{"compound": "Ruddlesden-Popper barium orthostannate", "system": "under uniaxial strain of +1% in the [001] direction", "method": "PET-OMAD-S (machine-learned potential)", "V/N [Å³/atom]": 16.4, "experiment": "unstrained Ba2SnO4 (I4/mmm): volume 16.17 Å³/atom (diffraction)"}